Calculated properties

LDA run on PbSSeSn (Pmn21), 4/4 SL finished: volume = 25.2 Å³/atom
PBEsol run on Co2NiIrAl4 (P4/mmm), 1 + 1 superlattice finished: formation energy = -0.70 eV/atom
PET-OMat-S (machine-learned potential) run on Pb4MnFeSe4Te2 (P3m1), 1 + 1 superlattice finished: shear modulus (Hill average) = 19.32 GPa, Young's modulus (Hill average) = 50.81 GPa, elastic constant C11 = 63.99 GPa, elastic constant C12 = 30.87 GPa, elastic constant C13 = 37.93 GPa, elastic constant C33 = 74.09 GPa
PBEsol run on rock-salt CrN (Fm-3m) (remark: not the ground state) finished: volume = 8.3 Å³/atom; vs expt.: volume = 8.92 Å³/atom (diffraction)
SevenNet-0 (machine-learned potential) run on LiNaNbO6Ta (R3), 1/1 SL finished: elastic constant C44 = 42.14 GPa, highest zone-centre vibration of the computed cell = 886.8 cm⁻¹, Poisson's ratio (Hill average) = 0.281, longitudinal speed of sound in a polycrystal = 5.399 km/s, transverse speed of sound in a polycrystal = 2.982 km/s, elastic Debye temperature = 434.3 K
PBEsol run on titanium tungsten vanadium oxide (TiWV2O8) (P2), 1/1 SL finished: computed band gap = 0.00 eV
PBE run on FO2Ta (P4/mmm) (remark: doubtful) finished: mean electron effective mass = 0.52 m_e
PBE+D3(BJ) run on AsBiSe2Te, nanosheet finished: lattice constant a = 4.020 Å, mean distance to the nearest neighbour = 2.832 Å, height between the outermost atoms = 6.852 Å
PBE run on CoFe2NiPt3Rh (Pm), 2/2 SL finished: mean distance from Ni to its 12 nearest neighbours = 2.652 Å, mean distance from Rh to its 12 nearest neighbours = 2.689 Å
r2SCAN run on GeMoSiTi (P3m1), 1/1 SL finished: volume = 15.5 Å³/atom
LDA run on Al2In4NPSb4 (P-4m2), 1/1 SL finished: computed band gap = 0.00 eV
HSE06 run on bismuth telluride (Bi2Te3), nanosheet, 2L, parallel, top-layer Te over bottom-layer Bi finished: computed smallest direct gap = 1.080 eV
PW91 run on CoGeNiSi (Pmm2) finished: computed band gap = 0.00 eV
SevenNet-0 (machine-learned potential) run on MnFeCo4Ni2 intermetallic (P3m1), 1/1 SL finished: formation energy = 0.05 eV/atom
PBE+D3(BJ) run on 1T-TiSe2 (P-3m1) (remark: doubtful) finished: density of states within about 0.4 eV of the Fermi level = 0.326 states/eV per atom
MACE-MPA-0 (machine-learned potential) run on magnesium cadmium mercury selenide (MgCdHg4Se6) (C2), 2/2 SL (remark: doubtful: it relaxed to a cell whose proportions differ from the given one's by over 8%) finished: volume = 29.0 Å³/atom
LDA run on molybdenum telluride (MoTe2), nanosheet, 180°-twisted bilayer, Te-on-Te stacking finished: electron affinity = 4.04 eV
PBE run on EuCd2SbAs (P-3m1), 2 + 2 superlattice finished: density of states within about 0.4 eV of the Fermi level = 0.578 states/eV per atom, spin polarisation near the Fermi level = 77.25 %, largest spin moment on one atom = 6.604 μB
AM05 run on AlAsGaSb (Pm), 3/3 SL (remark: doubtful: it includes the strain energy of another functional's geometry) finished: formation energy = -0.20 eV/atom
PBEsol run on DyIr3B2 (P6/mmm) finished: lattice constant a = 5.442 Å, lattice constant c = 3.087 Å, density = 15.96 g/cm³, mean distance to the nearest neighbour = 2.350 Å, mean distance from Dy to its 20 nearest neighbours = 3.128 Å
MACE-MPA-0 (machine-learned potential) run on strontium titanium oxide (SrTiO3) (P4mm) finished: volume = 12.3 Å³/atom; vs expt.: SrTiO3 (Pm-3m): volume = 11.91 Å³/atom (diffraction)
PBEsol run on Hf2SiGeO8 (Cmmm), 2 + 2 superlattice finished: hole mass (harmonic mean over directions) = 1.939 m_e
LDA run on NbSSe, nanosheet, 2L, parallel, top-layer Se over bottom-layer S (remark: doubtful) finished: work function = 6.09 eV
r2SCAN+D3(BJ) run on sodium silver chloride (NaAgCl2) (P4/mmm), 1/1 SL finished: mean electron effective mass = 0.32 m_e
PBE run on L10 AgPd, 1/1 SL finished: resistivity times mean free path, ρλ (along c) = 12.56 10⁻¹⁶ Ω m²
PBE run on aluminum gallium nitride (AlGaN2) (Pmm2), 3/3 SL finished: mean distance from Ga to its 4 nearest neighbours = 1.962 Å
LDA run on SiTe2, sheet, two layers, turned 180°, Te over Si finished: work function = 4.87 eV
PBE run on nickel boride (NiB) (Pnma) finished: density of states within about 0.4 eV of the Fermi level = 0.408 states/eV per atom
SCAN run on AlAsNSb (P3m1) (remark: doubtful: it includes the strain energy of another functional's geometry) finished: formation energy = -0.01 eV/atom
PBE run on ScGaAlBP4 (P1), 2 + 2 superlattice finished: volume = 19.3 Å³/atom
r2SCAN+D3(BJ) run on B2 ClRb finished: shear modulus (Hill average) = 13.84 GPa, Young's modulus (Hill average) = 34.41 GPa, elastic constant C11 = 47.12 GPa, elastic constant C12 = 9.96 GPa, elastic constant C44 = 11.35 GPa, Poisson's ratio (Hill average) = 0.243; vs expt.: ClRb (Fm-3m): Young's modulus = 19 GPa (polycrystal, 298 K), Poisson's ratio = 0.268 (298.15 K); ClRb (rock salt, Fm-3m): shear modulus = 7.61 GPa (298 K, Hill average from single-crystal stiffnesses, ultrasonic pulse)
LDA run on cobalt nickel aluminum silicide (CoNi3Al4Si4) (Cm), 2/2 SL finished: mean distance from Si to its 4 nearest neighbours = 2.306 Å, mean distance from Al to its 4 nearest neighbours = 2.413 Å